Calculated properties

compound & symmetry & system & experiment & functional & remark & result \\
\hline
NbNiGe2Si2 & C2 & at 20 GPa & - & PBEsol & - & electronic DOS in a window of about ±0.2 eV centered on the Fermi energy 0.623 states/eV per atom \\
NbSSe & P-3m1 & - & - & r2SCAN+rVV10 & doubtful: it includes the strain energy of another functional's geometry & E_form -1.09 eV atom⁻¹ \\
rock-salt indium nitride & Fm-3m & +2.4% biaxial strain in the (001) plane & unstrained InN (P63mc): volume 15.39 Å³/atom (diffraction) & GFN1-xTB (tight binding) & - & volume per atom 15.0 Å3/atom \\
PdAuBi4Sb4 & C222 & - & - & MACE-MPA-0 (machine-learned potential) & - & E_form -0.03 eV atom⁻¹ \\